compound	space group	case	method	remark	result	experiment
ZnGeSbP	I212121	-	rSCAN	doubtful: it includes the strain energy of another functional's geometry	formation energy from the elements -0.10 eV/atom	-
Rb5SrK2Zn4Ge4	Cm	far pair	r²SCAN	-	maximum atom-resolved spin moment 0.000 μB; energy of the pair relative to the two isolated defects -0.071 eV	-
SrCoNi2	R-3m	(11-20) surface, thickness t = 8.0 Å	GGA-PBEsol	-	net magnetic moment μ 0.60 Bohr magnetons per atom	-
fluorite-type AuGa2	-	-	PET-MAD-S 1.6 (machine-learned potential)	-	average volume per atom 18.8 Å3/atom	volume 18.57 Å³/atom (diffraction)
Ta2Co3Si	P63/mmc	(10-10) surface, thickness t = 4.2 Å	r²SCAN	-	γ_surf 3.26 J/m2	-
ordered CsNa1.5Li0.5As	Pm	V_Cs⁰ defect (site 2 of 2), 32 atoms/cell	HSE	doubtful	total spin magnetic moment of the cell 1 μB	-
anti-CdI2-type ditantalum carbide	-	-	HSE12s	-	DOS near EF (about ±0.4 eV) 0.204 states/eV per atom	-
MnTe2 (manganese ditelluride)	P-3m1	Fe_Mn defect, substitution level 1/9	SCAN+rVV10	-	DOS near EF (about ±0.4 eV) 0.425 states/eV per atom; spin polarisation of the electronic states near the Fermi level 39.50 %; total spin magnetic moment of the cell 25.57 μB; maximum atom-resolved spin moment 3.751 μB	-